Computed values

ZnIn2Te4 [P-42m, tetragonal] by r2SCAN and r2SCAN+rVV10 -> electronic part of the relative permittivity (ε_el) 8.79, lattice contribution to the permittivity ε_latt 3.12, n 2.96, linear birefringence 0.022, below-bandgap Fresnel reflectance 0.246, α_e 40.4 Å³ per formula unit
Ba2SrIn2As4 [C2/m] by r2SCAN and r2SCAN+rVV10 -> electronic part of the relative permittivity (ε_el) 10.5, lattice contribution to the permittivity ε_latt 9.95, n 3.25, linear birefringence 0.401, below-bandgap Fresnel reflectance 0.280, α_e 48.8 Å³ per formula unit
Cs2HfI6 [Fm-3m, cubic] by r2SCAN and r2SCAN+rVV10 -> electronic part of the relative permittivity (ε_el) 4.04, lattice contribution to the permittivity ε_latt 3.31, n 2.01, linear birefringence 0.000, below-bandgap Fresnel reflectance 0.113, α_e 46.6 Å³ per formula unit
Cu2CrS4 [P-42m, tetragonal] by r2SCAN and r2SCAN+rVV10 -> electronic part of the relative permittivity (ε_el) 7.89, lattice contribution to the permittivity ε_latt 0.60, n 2.81, linear birefringence 0.517, below-bandgap Fresnel reflectance 0.226, α_e 23.1 Å³ per formula unit
CdSO4·H2O [P2_1/c, monoclinic] by HSE06 -> electronic part of the relative permittivity (ε_el) 2.60, n 1.61, linear birefringence 0.061, below-bandgap Fresnel reflectance 0.055, α_e 8.12 Å³ per formula unit; vs experiment: refractive index = 1.624 (powder, at 589 nm, middle principal value, grain immersion in white light)
HfO2 [Pbca, orthorhombic] by HSE06 -> electronic part of the relative permittivity (ε_el) 4.28, n 2.07, linear birefringence 0.062, below-bandgap Fresnel reflectance 0.121, α_e 4.32 Å³ per formula unit; vs experiment: HfO2 (phase not stated): electronic permittivity = 4 (refractive index squared), refractive index = 1.95 (infrared)
double perovskite La2ZnRhO6 by PBEsol+U -> electronic part of the relative permittivity (ε_el) 8.58, lattice contribution to the permittivity ε_latt 17.6, n 2.93, linear birefringence 0.275, below-bandgap Fresnel reflectance 0.241, α_e 21.0 Å³ per formula unit
BaSrO2 [P4/mmm, tetragonal] by HSE06 -> electronic part of the relative permittivity (ε_el) 3.53, n 1.88, linear birefringence 0.001, below-bandgap Fresnel reflectance 0.093, α_e 8.47 Å³ per formula unit
SrIn2Se2S2 [Cccm, orthorhombic] by r2SCAN and r2SCAN+rVV10 -> electronic part of the relative permittivity (ε_el) 5.66, lattice contribution to the permittivity ε_latt 4.52, n 2.38, linear birefringence 0.371, below-bandgap Fresnel reflectance 0.167, α_e 27.8 Å³ per formula unit
LiCoAsO4 [Pnma] by HSE06 -> electronic part of the relative permittivity (ε_el) 3.21, n 1.79, linear birefringence 0.013, below-bandgap Fresnel reflectance 0.081, α_e 7.75 Å³ per formula unit
Zr2WO4(PO4)2 [Pbcn, orthorhombic] by HSE06 -> electronic part of the relative permittivity (ε_el) 2.90, n 1.70, linear birefringence 0.038, below-bandgap Fresnel reflectance 0.067, α_e 24.9 Å³ per formula unit
Ba2Lu2O5 [P4/mmm, tetragonal] by r2SCAN (remark: has imaginary modes) -> electronic part of the relative permittivity (ε_el) 4.02, n 2.00, linear birefringence 0.034, below-bandgap Fresnel reflectance 0.112, α_e 18.5 Å³ per formula unit, highest infrared-active longitudinal optical mode frequency 767 cm^-1
ZrSnS3 [Pnma, orthorhombic] by HSE06 -> electronic part of the relative permittivity (ε_el) 7.93, n 2.82, linear birefringence 0.221, below-bandgap Fresnel reflectance 0.227, α_e 20.0 Å³ per formula unit
alpha-Sr2V2O7 by HSE06 -> electronic part of the relative permittivity (ε_el) 3.28, n 1.81, linear birefringence 0.044, below-bandgap Fresnel reflectance 0.083, α_e 16.5 Å³ per formula unit
Li2UI6 [P-31c, trigonal] by HSE06 -> electronic part of the relative permittivity (ε_el) 4.18, n 2.04, linear birefringence 0.097, below-bandgap Fresnel reflectance 0.118, α_e 39.9 Å³ per formula unit
Lu2FeS4 [Fd-3m] by HSE06 -> electronic part of the relative permittivity (ε_el) 5.79, n 2.41, linear birefringence 0.000, below-bandgap Fresnel reflectance 0.170, α_e 23.1 Å³ per formula unit
Na2CrCl4 [P2_1/c, monoclinic] by HSE06 -> electronic part of the relative permittivity (ε_el) 2.76, n 1.66, linear birefringence 0.053, below-bandgap Fresnel reflectance 0.062, α_e 13.9 Å³ per formula unit
GaPOS3 [P1, triclinic] by HSE06 -> electronic part of the relative permittivity (ε_el) 4.22, n 2.05, linear birefringence 0.256, below-bandgap Fresnel reflectance 0.119, α_e 15.7 Å³ per formula unit
DyNiSb [F-43m, cubic] by r2SCAN -> electronic part of the relative permittivity (ε_el) 16.8, lattice contribution to the permittivity ε_latt 2.97, n 4.10, linear birefringence 0.000, below-bandgap Fresnel reflectance 0.369, α_e 12.6 Å³ per formula unit
Ba3InRuIrO9 [P63mc] by HSE06 -> electronic part of the relative permittivity (ε_el) 5.57, n 2.36, linear birefringence 0.360, below-bandgap Fresnel reflectance 0.164, α_e 30.4 Å³ per formula unit
Sr4FeNbO8 [Cmmm, orthorhombic] by HSE06 -> electronic part of the relative permittivity (ε_el) 4.09, n 2.02, linear birefringence 0.003, below-bandgap Fresnel reflectance 0.115, α_e 24.0 Å³ per formula unit
Ba4OI6 [P6_3mc, hexagonal] by r2SCAN and r2SCAN+rVV10 -> electronic part of the relative permittivity (ε_el) 3.85, lattice contribution to the permittivity ε_latt 4.52, n 1.96, linear birefringence 0.008, below-bandgap Fresnel reflectance 0.105, α_e 50.2 Å³ per formula unit
MgFe3Cr8O16 [P-4m2, tetragonal] by HSE06 -> electronic part of the relative permittivity (ε_el) 4.64, n 2.15, linear birefringence 0.101, below-bandgap Fresnel reflectance 0.134, α_e 38.5 Å³ per formula unit
ScOF [P21/c] by HSE06 -> electronic part of the relative permittivity (ε_el) 3.10, n 1.76, linear birefringence 0.108, below-bandgap Fresnel reflectance 0.076, α_e 3.62 Å³ per formula unit
Bi2ZnO4 [C2/m] by HSE06 -> electronic part of the relative permittivity (ε_el) 5.02, n 2.24, linear birefringence 0.279, below-bandgap Fresnel reflectance 0.146, α_e 14.4 Å³ per formula unit
CaCoAs2O7 [P21/c] by r2SCAN+U and HSE06 -> electronic part of the relative permittivity (ε_el) 3.08, lattice contribution to the permittivity ε_latt 5.30, n 1.75, linear birefringence 0.029, below-bandgap Fresnel reflectance 0.075, α_e 14.1 Å³ per formula unit
Rb2SiAs2 [Ibam, orthorhombic] by HSE06 -> electronic part of the relative permittivity (ε_el) 5.37, n 2.32, linear birefringence 0.513, below-bandgap Fresnel reflectance 0.158, α_e 22.4 Å³ per formula unit
BaSrCa2Sb2O [I4mm, tetragonal] by r2SCAN and r2SCAN+rVV10 -> electronic part of the relative permittivity (ε_el) 7.68, lattice contribution to the permittivity ε_latt 9.54, n 2.77, linear birefringence 0.180, below-bandgap Fresnel reflectance 0.221, α_e 33.2 Å³ per formula unit
Ca3Lu4O9 [R3, rhombohedral] by r2SCAN -> electronic part of the relative permittivity (ε_el) 3.71, lattice contribution to the permittivity ε_latt 12.2, n 1.93, linear birefringence 0.015, below-bandgap Fresnel reflectance 0.100, α_e 26.1 Å³ per formula unit
Ba5Ta4O15 [P-3m1] by HSE06 -> electronic part of the relative permittivity (ε_el) 4.17, n 2.04, linear birefringence 0.101, below-bandgap Fresnel reflectance 0.117, α_e 42.3 Å³ per formula unit
Mg2ZnSeS2 [Cmc2_1, orthorhombic] by HSE06 -> electronic part of the relative permittivity (ε_el) 4.35, n 2.09, linear birefringence 0.037, below-bandgap Fresnel reflectance 0.124, α_e 17.2 Å³ per formula unit
Zn3In2Se6 [R3, rhombohedral] by HSE06 -> electronic part of the relative permittivity (ε_el) 6.39, n 2.53, linear birefringence 0.004, below-bandgap Fresnel reflectance 0.187, α_e 42.5 Å³ per formula unit